First-principles data

Crystal & Space group & Case & Functional & Remark & Result & expt. \\
\hline
MgO & - & +1% uniaxial strain parallel to [111] & GGA-PBEsol & - & V/N 9.4 Å³ per atom & unstrained MgO (Fm-3m): volume 9.33 Å³/atom (298 K, diffraction) \\
CdBeSSe & #156 & - & SCAN & - & calculated lowest direct band-gap energy E$_{dir}$ 1.408 eV & - \\
cubic perovskite SrTiO$_{3}$ & - & (110) plane strained biaxially by -1.2% & GGA-PBE & - & lowest zone-center optical phonon frequency (negative if imaginary) -131.1 1/cm; mean high-frequency relative permittivity 6.324 & unstrained SrTiO3 (perovskite, Pm-3m): electronic permittivity 5.2 \\
TaMo$_{3}$N$_{4}$ & #166 & pressure: 6 GPa & GGA-PBE & - & cell parameter a 3.075 Å; lattice parameter c 29.89 Å; ρ$_{calc}$ 10.69 g/cm³; average nearest-neighbor distance 2.162 Å; shortest bond length from Mo to its first coordination sphere 2.163 Å; maximum first-shell Mo–neighbour separation r$_{max}$ 2.188 Å & - \\
high-temperature hexagonal CsCuCl$_{3}$ & - & - & GGA-PBEsol & doubtful: it includes the strain energy of another functional's geometry & formation energy from the elements -1.16 eV per atom & - \\
Cd$_{2}$Sc$_{2}$AlGaO$_{8}$ & #6 & - & GGA-PBE & - & calculated E$_{g}$ 2.07 eV & - \\
TiO2 & P42/nmc & - & GGA-PBEsol & - & lowest zone-center optical phonon frequency (negative if imaginary) -101.9 1/cm; mean high-frequency relative permittivity 8.085; directionally averaged long-wavelength refractive index 2.843; double refraction (n$_{e}$ − n$_{o}$) -0.447 & TiO2 (anatase, I41/amd): refractive index 2.6 (at 589 nm, single value); TiO2 (rutile, P42/mnm): electronic permittivity 7.37 (weighted mean over directions), size of the birefringence 0.287 (mean value) \\
SrMn$_{2}$As$_{2}$ & #164 & (0001) plane strained biaxially by -0.8% & BLYP & - & magnetization M 0.00 μ_B/atom & - \\
CdZnSn$_{2}$O$_{6}$ & #146 & - & GGA-PBEsol & - & V/N 12.1 Å³ per atom & - \\
Heusler MnRu$_{2}$Ge & - & - & r²SCAN & not the ground state & electronic DOS in a window of about ±0.2 eV centered on the Fermi energy 0.604 states/eV per atom; average electron speed at the Fermi level 3.390 10⁵ m/s; spin polarisation in the vicinity of the Fermi level 89.58 %; largest atomic spin magnetic moment 3.264 μB & ordered moment 3.8 μB (for Mn, neutron diffraction) \\
KCdSb & #129 & (001) plane strained biaxially by -1% & PET-MAD-S 1.6 (machine-learned potential) & - & V/N 31.6 Å³ per atom & - \\
Co$_{3}$Pt$_{2}$Pd & #123 & -1.6% uniaxial strain parallel to [110] & SevenNet-l3i5 (machine-learned potential) & - & longitudinal stress in uniaxial tension (+) or compression (−) -1.801 GPa & - \\